Calculated properties

crystal & symmetry & method & result & expt. \\
\hline
Mn$_{7}$O$_{12}$ & Im$\bar{3}$, cubic & r²SCAN+U & states at the Fermi level 0.22 per eV per atom & - \\
Mg$_{6}$Ga$_{5}$Sn & Cmmm, orthorhombic & r2SCAN meta-GGA & electrons per atom (filled shells, Ga 4s) 1.5; band centre from the Fermi level (filled shells, Ga 4s) -6.00 eV; electrons per atom (filled shells, Ga 4p) 2.8; band centre from the Fermi level (filled shells, Ga 4p) -3.12 eV; electrons per atom (filled shells, Sn 5s) 1.6; band centre from the Fermi level (filled shells, Sn 5s) -7.38 eV & - \\
cubic samarium oxide & - & r2SCAN meta-GGA & bulk modulus 141 GPa & bulk modulus 149 GPa (powder, equation of state) \\
LiPt7 & Fm-3m & r2SCAN meta-GGA & field gradient Vzz (Li) 0.00 ×10²¹ V/m² & - \\
Mg4PdAg5 & C2/m & r2SCAN meta-GGA & plasma frequency 7.47 eV; rms Fermi velocity 11.2 ×10⁵ m/s; resistivity times mean free path 10.3 ×10⁻¹⁶ Ω m²; lowest plasma frequency 7.01 eV; highest plasma frequency 8.00 eV; resistivity times mean free path along best axis 9.27 ×10⁻¹⁶ Ω m² & - \\
NaCmMo$_{2}$O$_{8}$ & I$\bar{4}$, tetragonal & r²SCAN shifted to the HSE06 gap & onset of direct absorption at 1 per μm 4.87 eV; computed onset above band gap 0.21 eV; onset of direct absorption at 10 per μm 5.06 eV; direct absorption at 589 nm 0.00 per μm; efficiency of an ideal solar cell 0.5 μm thick by direct absorption 0.0 % & - \\
C$_{20}$H$_{14}$Br$_{4}$N$_{6}$O$_{6}$ & P$\bar{1}$, triclinic & r²SCAN+rVV10 & electron effective mass 35.00 m_e & - \\
Zr$_{4}$AgSi$_{4}$ & C2/m, monoclinic & r2SCAN meta-GGA & bulk modulus 145 GPa & - \\
TaNb$_{4}$V & P$\bar{3}$m1, trigonal & r2SCAN meta-GGA & reflectance (450 nm) 54 %; reflectance (550 nm) 57 %; reflectance (633 nm) 59 %; reflectance (650 nm) 61 % & - \\
NdIr5 & P6/mmm & r2SCAN meta-GGA & reflectance (450 nm) 60 %; reflectance (550 nm) 67 %; reflectance (633 nm) 70 %; reflectance (650 nm) 71 % & - \\
ordered Cd$_{0.5}$Zn$_{0.5}$O & P3m1, trigonal & r²SCAN shifted to the HSE06 gap & computed onset above band gap 0.32 eV; onset of direct absorption at 10 per μm 2.48 eV; direct absorption at 589 nm 5.7 per μm; efficiency of an ideal solar cell 0.5 μm thick by direct absorption 22.6 % & - \\
tin(IV) selenite & R3, rhombohedral & r²SCAN+rVV10 & computed least direct gap 3.71 eV; computed band gap with spin-orbit coupling 3.58 eV & - \\
RhZnAl$_{2}$ & I$\bar{4}$m2, tetragonal & r2SCAN meta-GGA & wavelength (dip in reflectance) 390 nm; reflectance (dip in reflectance) 41 % & - \\
BiSb$_{11}$ & Cm, monoclinic & r²SCAN+rVV10 & states at Fermi level with spin-orbit coupling 0.04 per eV per atom & - \\
HoCu4Ag & F-43m & r2SCAN meta-GGA & plasma frequency 3.64 eV; rms Fermi velocity 3.60 ×10⁵ m/s; resistivity times mean free path 15.8 ×10⁻¹⁶ Ω m² & - \\
Ba2CaAu4Ga3 & P-4m2 & r2SCAN meta-GGA & mean Bader basin volume (Ba) 26.8 Å³; mean Bader basin volume (Ca) 14.5 Å³; mean Bader basin volume (Au) 29.6 Å³; mean Bader basin volume (Ga) 19.7 Å³ & - \\